First-principles data

When monoclinic Bi5O7(NO3) (P21/c, monoclinic) is calculated with HSE, the calculated least direct gap is 3.98 eV.

When AgScO2 (P63/mmc) is calculated with HSE, the calculated least direct gap is 4.24 eV.

We ran HSE on double perovskite Cs2NaScCl6 (Fm-3m, cubic) and found that its calculated least direct gap is 5.54 eV.

When trigonal YCu2ScTe4 (P3m1, trigonal) is calculated with HSE, the calculated least direct gap is 1.48 eV.

When triclinic Na4GeO4 (P-1, triclinic) is calculated with HSE, the calculated least direct gap is 4.75 eV.

When trigonal SrHfTeO6 (P312, trigonal) is calculated with HSE, the calculated least direct gap is 4.75 eV and the calculated band gap with spin-orbit coupling is 4.61 eV.

We ran HSE on monoclinic ZnWO4 (P2/c, monoclinic) and found that its calculated least direct gap is 4.43 eV.

As measured, LaTiO3 (Pnma) has a band gap of 0.2 eV (300 K, optical conductivity). We ran r2SCANh on orthorhombic LaTiO3 (Pnma) and found that its calculated least direct gap is 1.38 eV, its density is 6.26 g/cm³ and its energy above competing phases is -43 meV/atom.

We ran HSE on monoclinic Ca3Al2As4 (C2/c, monoclinic) and found that its calculated least direct gap is 1.69 eV.

When orthorhombic Na2CdS2 (Ibam, orthorhombic) is calculated with HSE, the calculated least direct gap is 2.74 eV and the calculated band gap with spin-orbit coupling is 2.73 eV.

When cubic Sc3AlO6 (Ia-3, cubic) is calculated with HSE, the calculated least direct gap is 4.85 eV, the density is 3.88 g/cm³ and the energy above competing phases is 61 meV/atom.

Measurements on ZrOS (P213) find a density of 4.87 g/cm³ (cubic). When cubic ZrOS is calculated with r2SCANh, the calculated least direct gap is 4.20 eV, the calculated band gap with spin-orbit coupling is 3.46 eV, the density is 4.96 g/cm³ and the energy above competing phases is -30 meV/atom.

In the lab, GeO2 (P42/mnm) shows an optical gap of 5.35 eV (rutile, direct-allowed transition), a band gap of 4.68 eV (rutile, 10 K, optical absorption) and a density of 6.239 g/cm³ (tetragonal, 298 K). When rutile GeO2 (P42/mnm) is calculated with HSE, the calculated least direct gap is 3.82 eV, the calculated band gap with spin-orbit coupling is 3.82 eV, the density is 6.25 g/cm³ and the energy above competing phases is -457 meV/atom.

We ran HSE on triclinic BiAs2S4 (P1, triclinic) and found that its calculated least direct gap is 1.95 eV and its calculated band gap with spin-orbit coupling is 1.36 eV.

We ran HSE on orthorhombic CaFe3O5 (Cmcm, orthorhombic) and found that its calculated least direct gap is 0.98 eV.

In the lab, WTe2 (orthorhombic, Pmn21) shows a density of 9.44 g/cm³. We ran HSE06+D3 on WTe2 (R3m) and found that its calculated least direct gap is 1.75 eV, its density is 10.46 g/cm³ and its energy above competing phases is 15 meV/atom.

When AgCo4GaSe8 (F-43m) is calculated with HSE, the calculated least direct gap is 1.44 eV.

In the lab, NaBa2Nb5O15 (Cmm2) shows a smallest direct gap of 3.65 eV (single crystal, undoped polydomain crystal, grown from Na-poor composition, optical absorption). When tetragonal NaBa2Nb5O15 (P4bm, tetragonal) is calculated with r²SCAN, the calculated least direct gap is 3.07 eV.

As measured, TiO2 (anatase, I41/amd) has a smallest direct gap of 3.98 eV (experiment quoted from earlier work). We ran HSE on TiO2-II (Pbcn) and found that its calculated least direct gap is 4.27 eV.

We ran HSE on Ca2GdRuO6 (P21/c) and found that its calculated least direct gap is 2.63 eV.

When δ-Ce11O20 is calculated with HSE, the calculated least direct gap is 0.08 eV.

We ran HSE on monoclinic YBiO4 (P2/c, monoclinic) and found that its calculated least direct gap is 2.21 eV.

We ran HSE on monoclinic Pb3(BO3)2 (C2/m, monoclinic) and found that its calculated least direct gap is 4.04 eV and its calculated band gap with spin-orbit coupling is 3.69 eV.

In the lab, AgGaO2 (β, cristobalite structure, Pna21) shows a band gap of 2.18 eV. When α-AgGaO2 (R-3m) is calculated with HSE, the calculated least direct gap is 3.42 eV.